Computed values

compound	symmetry	system	method	remark	result	observed
MgZrTiO5	Cmc21, orthorhombic	antimony dopant on a titanium site (SbTi), 1 out of 6	HSE06	-	theoretical largest spacing between adjacent energy levels near the Fermi level 3.220 eV; theoretical HOMO-LUMO energy gap ΔE_HL 1.171 eV; cell spin magnetic moment 1 μB; max. atomic spin moment m_s 0.179 μB	-
cubic yttrium oxide	-	phosphorus dopant on an oxygen site (PO), 1 out of 24	HISS	-	theoretical largest spacing between adjacent energy levels near the Fermi level 2.549 eV; theoretical HOMO-LUMO energy gap ΔE_HL 2.549 eV; cell spin magnetic moment 1 μB; max. atomic spin moment m_s 0.430 μB	undoped Y2O3 (Ia-3): band gap 5.6 eV (approximate value)
InAlPAs	I212121, orthorhombic	neutral phosphorus monovacancy (VP), 32 atoms/cell	HSE06	doubtful	theoretical largest spacing between adjacent energy levels near the Fermi level 0.861 eV; cell spin magnetic moment 0.500 μB; max. atomic spin moment m_s 0.045 μB	-
InGa3Se3S	-	neutral selenium monovacancy (VSe) (next to 3 Ga) in a sheet, 48 atoms/cell	HISS	-	theoretical largest spacing between adjacent energy levels near the Fermi level 1.805 eV; theoretical HOMO-LUMO energy gap ΔE_HL 1.805 eV	-
Ag2Al2S3Se	C2, monoclinic	-	r2SCAN+rVV10	-	theoretical largest spacing between adjacent energy levels near the Fermi level 2.298 eV; theoretical HOMO-LUMO energy gap ΔE_HL 2.298 eV	-
In2B5N7	Cm, monoclinic	cadmium dopant on an indium site (CdIn) (site 2 of 2), 16.7% Cd substitution	HSE06	doubtful: the cells may differ in a second way, such as a distortion that only some of them made, so their differences needn't come from the stated change	theoretical largest spacing between adjacent energy levels near the Fermi level 1.072 eV	-
cadmium stannate	Pbam, orthorhombic	germanium dopant on a tin site (GeSn), 1 out of 4	LDA	-	theoretical largest spacing between adjacent energy levels near the Fermi level 0.646 eV; theoretical HOMO-LUMO energy gap ΔE_HL 0.646 eV	-
K2YSbS4	P2/m, monoclinic	neutral antimony on the sulfur site (SbS) (next to 2 Sb and 1 Y), 32 atoms/cell	optPBE-vdW	-	theoretical largest spacing between adjacent energy levels near the Fermi level 1.659 eV; theoretical HOMO-LUMO energy gap ΔE_HL 0.000 eV	-
RbNaCuP	P21/m, monoclinic	-	HSE06	-	theoretical largest spacing between adjacent energy levels near the Fermi level 1.560 eV; theoretical HOMO-LUMO energy gap ΔE_HL 1.560 eV	-
LiH2AsOF6	Imma, orthorhombic	silver dopant on a lithium site (AgLi), 1 out of 4	r2SCAN	-	theoretical largest spacing between adjacent energy levels near the Fermi level 3.005 eV; theoretical HOMO-LUMO energy gap ΔE_HL 3.005 eV	-
HfTiGe2O8	P2, monoclinic	-	AM05	-	theoretical largest spacing between adjacent energy levels near the Fermi level 2.591 eV; theoretical HOMO-LUMO energy gap ΔE_HL 2.591 eV	-
NaLi2InF6	R3, rhombohedral	neutral lithium monovacancy (VLi) (site 2 of 2), 40 atoms/cell	PBEsol	-	theoretical largest spacing between adjacent energy levels near the Fermi level 5.406 eV; theoretical HOMO-LUMO energy gap ΔE_HL 0.000 eV	-
Cs2KIrF6	Fm-3m	Cd substituting for Ir, 1 in 4	PBEsol	doubtful: the run may have ended in a false, metastable or unconverged electronic or spin state	theoretical largest spacing between adjacent energy levels near the Fermi level 2.435 eV; theoretical HOMO-LUMO energy gap ΔE_HL 0.000 eV	-
Mg3Cd2ZnSe6	P3m1	-	DD-RSH-CAM	-	theoretical largest spacing between adjacent energy levels near the Fermi level 2.792 eV; theoretical HOMO-LUMO energy gap ΔE_HL 2.792 eV	-
GdNbO4	C2/c	Bi substituting for Nb, 1 in 4	HSE06	-	theoretical largest spacing between adjacent energy levels near the Fermi level 3.737 eV; theoretical HOMO-LUMO energy gap ΔE_HL 3.737 eV; cell spin magnetic moment 28 μB; max. atomic spin moment m_s 6.945 μB	undoped GdNbO4 (monoclinic fergusonite, C2/c): band gap 4.93 eV (powder, UV-vis diffuse reflectance)
cesium tetraiodomercurate	P21, monoclinic	-	DD-PBE0	-	theoretical largest spacing between adjacent energy levels near the Fermi level 3.881 eV; theoretical HOMO-LUMO energy gap ΔE_HL 3.881 eV	-